Task: estimate the r²SCAN result for Ni3Y2Si5 (Ibam, No. 72).
Answer: C44 98.8 GPa, C55 84.0 GPa and C66 106 GPa

Q: What does r²SCAN give for BaSrMgZn (F-43m)?
A: The unscreened plasma energy of the conduction electrons is 3.60 eV, the lowest-energy plasmon is 8.47 eV, the −ε′/ε″ (633 nm) is 0.45, the solar absorptance of an opaque sample is 37 %, the daylight transmittance of a 10 nm film is 38 % and the mean ε2 over 800–2500 nm (interband only, no Drude term) is 26.

Task: estimate the r²SCAN result for LaAgO (P4/nmm).
Answer: bulk/shear modulus ratio 2.83, P-wave velocity VP 3.69 km/s, transverse sound velocity 1.81 km/s, Debye sound velocity vD 2.03 km/s, Debye characteristic temperature 218 K and minimum lattice contribution to the thermal conductivity 0.53 W m⁻¹ K⁻¹

Q: What does r²SCAN give for Ga6PtSr (P4/mmm, No. 123)?
A: The N(EF) is 0.26 per eV per atom.

Q: What does r2SCAN shifted to the HSE06 gap give for trisilver phosphate (Pmn21, No. 31)?
A: The index of refraction along a at a wavelength of 589 nm is 2.05, the RI at 589 nm (along b) is 1.99 and the refractive index nc at 589 nm is 2.00.
Experiment gives Ag3PO4 (P-43n) a refractive index of 1.975 (powder, at 589 nm, grain immersion in index oils). Experiment gives Ag3PO4 (cubic H2_1, P-43n) a refractive index of 1.975 (at 589 nm).

Q: What does r²SCAN give for PbNa2P2O7 (P-1, No. 2)?
A: The principal component of the electric field gradient at the lead site is -20.2 ×10²¹ V/m² and the asymmetry parameter of the electric field gradient at Pb is 0.09.

Task: estimate the r²SCAN result for AuCaSr2Ba (P4/mmm, No. 123).
Answer: electron population outside the atomic regions per formula unit 0.16

Q: What does r²SCAN give for Y6InP2Se3 (C2/m)?
A: The N(EF) is 0.30 per eV per atom.

Q: What does r2SCAN+rVV10 give for SnAsTe3 (P21/m, No. 11)?
A: The C46 is 5.7 GPa.

Task: estimate the r²SCAN result for Cu4La3As4O2 (I4/mmm, No. 139).
Answer: magnetization M 0.00 μB per atom

Q: What does r2SCAN+U give for USr6O8 (Fm-3m, No. 225)?
A: The shear modulus of elasticity is 51.1 GPa, the Young's modulus is 128 GPa, the Poisson ratio is 0.25, the volumetric mass density is 5.43 g/cm^3, the modulus of hydrostatic compression is 85.3 GPa and the universal anisotropy index A^U is 0.00.

Q: What does r²SCAN give for Fe3IrP2 (Pmc21)?
A: The bulk resistivity times mean free path along the axis where the product is largest is 122 ×10⁻¹⁶ Ω m².

Q: What does r²SCAN give for ScCoZn11 (C2/m)?
A: The N(EF) is 0.37 per eV per atom.

Task: estimate the r²SCAN result for Zr4C2BiP (P-6m2, No. 187).
Answer: N(EF) 0.46 per eV per atom

Task: estimate the r²SCAN result for bcc elemental chromium.
Answer: optical reflectivity R at 450 nm 50 %, optical reflectivity R at 550 nm 50 %, optical reflectivity R at 633 nm 53 % and optical reflectivity R at 650 nm 53 %

Q: What does r²SCAN give for SnTi6Sb (Pm-3, No. 200)?
A: The magnitude of the spin contribution to the titanium magnetic moment in the presence of SOC is 0.73 μB and the total spin moment M_spin with spin–orbit coupling (SOC) is 6.26 μB per formula unit.

Task: estimate the r²SCAN result for Pt2PuSi2 (P4/nmm, No. 129).
Answer: plasma energy ħω_p 2.65 eV, root-mean-square Fermi velocity 2.41 ×10⁵ m/s, product of resistivity and mean free path 19.9 ×10⁻¹⁶ Ω m², ωp,min 1.53 eV, ωp,max 3.06 eV and ρλ product along the best axis 15.7 ×10⁻¹⁶ Ω m²

Q: What does r2SCAN+rVV10 give for Ce2CaCs3S6 (C2/m, No. 12)?
A: The N(EF) is 0.90 per eV per atom.

Q: What does r2SCAN+SOC give for Sn2In2S5 (C2/m, No. 12)?
A: The spin-orbit-induced spin splitting in the valence band is 0.00 meV, the valence-band spin-splitting strength αv is 0.00 eV Å, the conduction-band spin splitting is 0.00 meV and the linear spin-splitting coefficient of the conduction band is 0.00 eV Å.

Q: What does r²SCAN give for CuIr2Sr2Si3 (Amm2, No. 38)?
A: The D(EF) with spin-orbit interaction is 0.42 per eV per atom.

Task: estimate the HSE result for PaCsBr4 (C2/m, No. 12).
Answer: calculated minimum direct band gap 1.79 eV

Task: estimate the r²SCAN result for AuCu3S2 (R-3m, No. 166).
Answer: average QTAIM charge of Cu 0.44 e, average QTAIM charge of Au 0.06 e and average QTAIM charge of S -0.69 e

Task: estimate the r²SCAN result for ScMgSn2 (P4/mmm).
Answer: ε2 at 3 eV excluding the intraband (Drude) term 12 and ε2 at 5 eV excluding the intraband (Drude) term 7.8

Task: estimate the r²SCAN result for Pt2MgLaGe2 (P-3m1, No. 164).
Answer: mean ε2 over 800–2500 nm (interband only, no Drude term) 22